SevenNet-0 (machine-learned potential) gives the barium indium phosphide Ba2InP2 in Cmc2_1, no. 36 (biaxially strained by +0.5% in the (001) plane) (remark: doubtful: it relaxed to a cell whose proportions differ from the given one's by over 8%) an average volume per atom of 32 Å^3/atom.
PET-OMAD-S (machine-learned potential) gives chalcopyrite AgInS2 in I-42d (+0.75% biaxial strain in the (001) plane) an average volume per atom of 24 Å^3/atom. As measured, unstrained AgInS2 (I-42d) has a volume of 24.16 Å³/atom (diffraction).